| compound | symmetry | system | functional | remark | result | measured |
|---|---|---|---|---|---|---|
| Cs2AgInCl6 double perovskite | - | - | LDA | - | heat of formation -1.59 eV/atom | - |
| tetragonal BaMn2P2 | I4/mmm | - | r²SCAN+D4 | - | theoretical E_g 0.43 eV | - |
| Pb5(PO4)3Cl | P63/m | - | PBE | - | heat of formation -1.86 eV/atom | - |
| SmAlO3 perovskite | - | - | revPBE+D3 | - | incompressibility 185 GPa | bulk modulus 198 GPa (orthorhombic perovskite, Brillouin scattering) |
| orthorhombic CsB3O5 | P212121 | - | B3LYP | - | theoretical smallest direct band-gap energy E_g,dir 7.17 eV | optical gap 7.42 eV (absorption edge) |
| Ti3AlC2 MAX phase | - | - | vdW-DF2 | - | shear modulus (isotropic average) 114 GPa; tensile modulus (isotropic) 270 GPa; ν (polycrystalline) 0.180; elastic modulus C11 314 GPa; elastic modulus C12 65.6 GPa; elastic modulus C13 60.2 GPa | shear modulus 124 GPa, Young's modulus 297 GPa, Poisson's ratio 0.2 (295 K, pulse-echo ultrasound) |
| half-Heusler ZrCoSb | F-43m | - | PBE0 | - | elastic modulus C33 310 GPa; elastic modulus C44 78.2 GPa; elastic modulus C66 78.2 GPa | - |
| orthorhombic K2CrO4 | Pnma | - | LDA | without LO-TO splitting | top zone-centre optical mode 987 1/cm | - |
| rhombohedral CdCl2 | R-3m | - | PBE0 | - | maximum phonon frequency at Γ with the non-analytical term correction 231 1/cm | - |
| orthorhombic BaSn2S5 | Pccn | using the r2SCAN-rVV10 relaxed structure | CAM-B3LYP | - | theoretical smallest direct band-gap energy E_g,dir 5.16 eV | - |
| B2 YAg | - | - | HSE06 | - | cell parameter a 3.645 Å | a = 3.62 Å (CsCl type, 298 K) |
| hexagonal Ti2Ga | P63/mmc | - | B3LYP | - | spin moment per Ti atom 1.31 Bohr magnetons | - |